Simulation summary

trigonal calcium lead chloride (Ca₂PbCl₆) (No. 162) by DFT-PBEsol → V/N 30.7 Å3/atom
RbCuBr2 (I4/mcm) by r²SCAN+rVV10 → V/N 31.8 Å3/atom
trigonal SrBiTe₂Br (No. 156) by HSE06+D3 → V/N 34.4 Å3/atom
cubic TiCu₄Ag intermetallic (No. 216) by DFT-PBE → V/N 13.6 Å3/atom
monoclinic AcTe₃S (No. 11) by r²SCAN+rVV10 → V/N 31.4 Å3/atom
trigonal technetium carbide (Tc₄C) (No. 164) by r²SCAN+rVV10 → V/N 12.5 Å3/atom
tetragonal LiAl₂ intermetallic (No. 139) by DFT-r2SCAN → V/N 16.5 Å3/atom
tetragonal lithium scandium hydride (LiScH) (No. 129) by DFT-r2SCAN → V/N 15.7 Å3/atom
tetragonal CuAg₅Al₂ intermetallic (No. 123) by r²SCAN+rVV10 → V/N 15.7 Å3/atom
TlPbTe2Cl2 (Cmcm) by r²SCAN+rVV10 → V/N 30.2 Å3/atom
orthorhombic Ba₄NiAu intermetallic (No. 26) by DFT-PBEsol → V/N 40.5 Å3/atom
CuCd4PS3 (P3m1) by DFT-HSE06 → V/N 23.4 Å3/atom
trigonal strontium lanthanum phosphide (Sr₂LaP₂) (No. 164) by optB86b-vdW → V/N 35.0 Å3/atom
CsGaS2-mC16 (C2/c) by r²SCAN+rVV10 → V/N 30.2 Å3/atom; vs expt.: volume 30.83 Å³/atom (diffraction)
rhombohedral beryllium nickel fluoride (BeNiF₆) (No. 148) by r²SCAN+U → V/N 9.2 Å3/atom
rhombohedral Sc₂Cr₄InGa intermetallic (No. 166) by r²SCAN+rVV10 → V/N 17.1 Å3/atom